Simulation summary

1. ordered Zr<sub>0.5</sub>Ti<sub>0.5</sub>Si [Pmn2<sub>1</sub>], (100) facet, 5.5 Å film: DFT (r2SCAN) DOS near E<sub>F</sub> (about ±0.2 eV) 0.461 states/eV per atom
2. Pb<sub>3</sub>S<sub>2</sub>Se [Imm2], (100) facet, 8.6 Å film: HSE06@PBE VBM depth below vacuum 5.2 eV
3. ordered Hf<sub>0.5</sub>Zr<sub>0.5</sub>C [P4/mmm], (110) facet, 4.7 Å film: DFT (PBE) mean NN distance 2.214 angstrom, film thickness (nucleus to nucleus) 2.242 angstrom, minimum interatomic distance 2.189 angstrom
4. Pb2O3 [Cmcm], (010) surface, 5.5 Å film: DFT (PBEsol) E<sub>vac</sub> − E<sub>CBM</sub> 3.9 eV
5. PdS<sub>2</sub> [Pbca], Au<sub>Pd</sub> defect, 25% Au: revPBE DOS near E<sub>F</sub> (about ±0.4 eV) 0.382 states/eV per atom
6. orthorhombic Sb2Se3 [Pnma], sheet, 2 layers: rev-vdW-DF2 mean NN distance 2.686 angstrom, height difference Δz between the highest and lowest atoms 11.35 angstrom, mean interlayer distance 6.054 angstrom
7. InAl<sub>2</sub>P<sub>3</sub> [P3m1], (11-20) facet, 6.0 Å film: PBEsol+D3(BJ) (remark: doubtful: it includes the strain energy of another functional's geometry) γ<sub>surf</sub> 1.2 J/m²
8. trigonal Te [P3<sub>1</sub>21], (0001) facet, 17.9 Å film: DFT (PBE) mean NN distance 2.853 angstrom, film thickness (nucleus to nucleus) 15.18 angstrom, minimum interatomic distance 2.772 angstrom
9. GaTe [R3m], 2D form, 2 layers: GLLB-SC calculated VBM–CBM gap 1.5 eV [expt.: GaTe (C2/m): band gap 1.67 eV (nanostructure, 4 layers, room-temperature photoluminescence peak)]
10. Co2P [Pnma], (001) surface, 13.1 Å film: PET-OMat-S (machine-learned potential) γ<sub>surf</sub> 1.8 J/m²
11. Ru<sub>5</sub>Rh<sub>2</sub> [C2/m], Ir<sub>Rh</sub> defect, 1 in 10: DFT (PBEsol) substitutional energy -0.1 eV
12. rutile CrO<sub>2</sub> [P4<sub>2</sub>/mnm]: DFT (LDA) DOS near E<sub>F</sub> (about ±0.4 eV) 0.343 states/eV per atom, spin polarisation in the vicinity of the Fermi level 99.05 %, maximum site-projected spin moment 2.213 μB
13. ordered SnS<sub>0.5</sub>Te<sub>0.5</sub> [Cm], (010) facet, 6.4 Å film: DFT (PBE) VBM depth below vacuum 4.2 eV
14. Ge<sub>5</sub>HfN<sub>8</sub> [I-4], Al<sub>Ge</sub> defect (site 2 of 2), 1 in 10: DFT (PBEsol) substitutional energy -1.4 eV
15. BaCd<sub>2</sub>P<sub>2</sub> [P-3m1], (11-20) facet, 6.7 Å film: DFT (PBEsol) (remark: doubtful: it includes the strain energy of another functional's geometry) γ<sub>surf</sub> 0.7 J/m²
16. TiGeSi, (010)-oriented slab, about 8 Å thick (on the ordered crystal's own axes): PW91 E<sub>vac</sub> − E<sub>F</sub> 4.3 eV
17. SnSi4C5 [R3m], neutral H interstitial, 40-atom cell: DFT (PBEsol) maximum host-atom displacement 0.268 angstrom
18. ordered Mg<sub>0.25</sub>Zn<sub>0.75</sub>S<sub>0.75</sub>Se<sub>0.125</sub>Te<sub>0.125</sub> [Cm]: SevenNet-l3i5+D3(BJ) (machine-learned potential) B<sub>0</sub> 65 GPa
19. ordered Hf<sub>0.5</sub>Zr<sub>0.5</sub>O<sub>2</sub> [P-4m2], neutral v<sub>Hf</sub> defect, 24-atom cell: DFT (r2SCAN) total magnetic moment per cell 4 μB, maximum site-projected spin moment 0.678 μB
20. ordered SnS<sub>1.5</sub>Se<sub>0.5</sub> [Cm], 2D form, 2 layers: PBE+D3 calculated VBM–CBM gap 1.0 eV
21. Ni<sub>2</sub>CuZn<sub>3</sub> [P4/mmm], (110) facet, 7.6 Å film: MACE-MPA-0 (machine-learned potential) γ<sub>surf</sub> 1.4 J/m²
22. HfSiN<sub>2</sub>O [P2<sub>1</sub>], Bi<sub>Si</sub> defect, 1 in 6: DFT (PBE) total magnetic moment per cell 1 μB, maximum site-projected spin moment 0.225 μB
23. ordered Hf<sub>0.5</sub>Zr<sub>0.5</sub>Br<sub>4</sub> [P2]: PBE0@PBE calculated widest gap in the density of states around E<sub>F</sub> 4.979 eV, calculated HOMO-LUMO gap 4.979 eV
24. Cd6SeS2Te3 [P31m]: DFT (PBEsol) v<sub>t</sub> (polycrystal) 1.594 km/s, Debye temperature (elastic) 172.4 K